First-principles data

Q: What does MACE-MPA-0 (machine-learned potential) give for orthorhombic Al$_2$B$_2$N$_3$Sb (Amm2) (remark: doubtful: it relaxed to a cell whose proportions differ from the given one's by over 8%)?
A: The lowest optical phonon at the zone centre (negative if imaginary) is 79.31 cm⁻¹.

Q: What does DFT (LDA) give for rhombohedral Sn$_3$ZnO$_4$ (R3m) (pressurized to 1 GPa)?
A: The hole mass (harmonic mean over directions) is 1.201 m_e.

Q: What does SCAN give for antifluorite dirubidium selenide (pressurized to 1 GPa)?
A: The theoretical band gap is 2.25 eV.

Q: What does DFT (r2SCAN) give for monoclinic Sn$_2$Ge$_3$Si$_7$ (Cm)?
A: The formation energy is 0.12 eV/atom.

Q: What does GW (G0W0 from PBEsol) give for trigonal Ge$_5$Si$_3$ (P3m1)?
A: The theoretical band gap is 0.79 eV.

Q: What does DFT (PBE) give for monoclinic Pb$_3$Ge$_5$ (Cm)?
A: The density of states at the Fermi level is 0.222 states/eV per atom, the shear modulus (Hill average) is 20.69 GPa and the Young's modulus (Hill average) is 52.98 GPa.

In the lab, unstrained Cu2O (Pn-3m) shows a volume of 12.96 Å³/atom (diffraction).
Task: estimate the MACE-MPA-0 (machine-learned potential) result for cuprite (red copper oxide) (uniaxially strained by +3% along [110]).
Answer: volume 13.2 Å³/atom

Q: What does DFT (r2SCAN) give for monoclinic NaOH (P21/m) (+0.75% biaxial strain in the (010) plane) (remark: doubtful)?
A: The hole mass (harmonic mean over directions) is 1.458 m_e.

Task: estimate the DFT (PBE) result for PdPtGeSi (Pm).
Answer: lattice constant a 5.763 Å, lattice constant b 3.602 Å, lattice constant c 6.157 Å, density 10.45 g/cm³, mean distance to the nearest neighbour 2.484 Å and β of the conventional cell 90.03 °

Q: What does DFT (PBEsol) give for rhombohedral ScAl$_2$GaO$_6$ (R3)?
A: The formation energy is -2.89 eV/atom.

Q: What does DFT (PBEsol) give for tetragonal Cd$_2$SSe (P-4m2) (+2.4% [100]/[001] shear strain) (remark: without LO-TO splitting)?
A: The highest zone-center phonon is 252 cm-1.

Q: What does DFT (PBE) give for trigonal Co$_3$Cu$_2$ (P3m1) (-1% (0001) biaxial strain)?
A: The density of states within about 0.2 eV of the Fermi level is 0.819 states/eV per atom, the spin polarisation near the Fermi level is -59.47 %, the largest spin moment on one atom is 1.625 μB, the energy relative to the unstrained cell is 2.976 meV/atom and the mean in-plane stress, positive in tension is -4.179 GPa.

Q: What does DFT (PBEsol) give for trigonal MgCd$_2$S$_2$Se (P3m1) (remark: without LO-TO splitting)?
A: The highest zone-center phonon is 342 cm-1.

Experimentally, Ge2N2O (Cmc21) has a volume of 13.68 Å³/atom (diffraction).
Q: What does DFT (LDA) give for orthorhombic Ge$_2$N$_2$O (Cmc2$_1$)?
A: The volume is 13.4 Å³/atom.

Task: estimate the DFT (r2SCAN) result for Cu4MnFe3O8 (R-3m).
Answer: magnetic moment 0.06 μB/atom

Q: What does DFT (PBEsol) give for monoclinic ZrW$_3$Si$_8$ (Cm)?
A: The mean distance from the W site to its 10 nearest neighbours is 2.651 Å.

Task: estimate the PET-OMat-S (machine-learned potential) result for a freestanding sheet of LaZrBr$_2$ (under an in-plane biaxial strain of +3.6%).
Answer: energy relative to the unstrained cell 17.92 meV/atom and mean in-plane stress, positive in tension 2.413 N/m

Task: estimate the DFT (PBEsol) result for hexagonal NaZn$_2$ (P6/mmm) (pressurized to 4 GPa).
Answer: lattice constant a 4.529 Å, lattice constant c 2.779 Å, density 5.171 g/cm³, mean distance to the nearest neighbour 2.670 Å, shortest distance from Na to its first shell of neighbours 2.779 Å and longest distance from Na to its first shell of neighbours 2.961 Å

Q: What does DFT (PBEsol) give for monoclinic In$_3$Ga$_2$Al$_3$P$_8$ (Cm) ((001) biaxial strain, ε$_∥$ = +1.5%, ε$_⊥$ = 0)?
A: The hole mass (harmonic mean over directions) is 0.227 m_e, the energy relative to the unstrained cell is 5.464 meV/atom and the mean in-plane stress, positive in tension is 2.631 GPa.

Q: What does DFT (PBE) give for hexagonal NaLiS$_2$ (P6$_3$/mmc)?
A: The formation energy is -0.89 eV/atom.

Q: What does PBE+D3(BJ) give for tetragonal MgSn$_5$O$_6$ (P4mm) ((001) biaxial strain, ε$_∥$ = +1.6%, ε$_⊥$ = 0)?
A: The hole mass (harmonic mean over directions) is 1.484 m_e, the energy relative to the unstrained cell is 4.414 meV/atom and the mean in-plane stress, positive in tension is 2.729 GPa.

Q: What does DFT (PBEsol) give for NaAgClI (P4/mmm)?
A: The volume is 25.7 Å³/atom.

Task: estimate the DFT (LDA) result for rhombohedral MgFeO$_2$ (R-3m).
Answer: magnetic moment 1.00 μB/atom

Q: What does DFT (r2SCAN) give for tetragonal LiSc$_2$Ga$_2$ (P4/mbm) (-1.2% (100) biaxial strain)?
A: The density of states within about 0.2 eV of the Fermi level is 0.696 states/eV per atom, the energy relative to the unstrained cell is 2.351 meV/atom and the mean in-plane stress, positive in tension is -1.534 GPa.

Q: What does DFT (r2SCAN) give for orthorhombic Te$_6$O$_{11}$Br$_2$ (Cmcm) (+3% [001]/[010] shear strain)?
A: The electron effective mass is 0.96 m_e.

Q: What does PET-OMat-S (machine-learned potential) give for orthorhombic ZnMnNiO$_4$ (Imma)?
A: The lowest optical phonon at the zone centre (negative if imaginary) is 138.8 cm⁻¹.

Q: What does DFT (r2SCAN) give for trigonal AlGaN$_2$ (P3m1) (pressurized to 3 GPa)?
A: The theoretical band gap is 3.49 eV.

Task: estimate the DFT (PBE) result for trigonal YGaAl$_2$N$_4$ (P3m1) (uniaxially strained by -2% along [0001]).
Answer: energy relative to the unstrained cell 4.070 meV/atom and uniaxial stress, positive in tension -4.942 GPa

Q: What does DFT (LDA) give for rhombohedral sodium tetrafluoroscandate (R-3m)?
A: The formation energy is -3.77 eV/atom.

Task: estimate the DFT (r2SCAN) result for hexagonal Na$_2$Mn$_3$TaO$_8$ (P6$_3$mc).
Answer: magnetic moment 0.86 μB/atom

Q: What does DFT (PBE) give for monoclinic In$_3$Au$_5$Se$_4$ (C2/m) (remark: doubtful)?
A: The lattice constant c is 6.592 Å.

Q: What does DFT (LDA) give for trigonal Au$_5$CuSn$_6$ (P-3m1)?
A: The density of states within about 0.4 eV of the Fermi level is 0.325 states/eV per atom.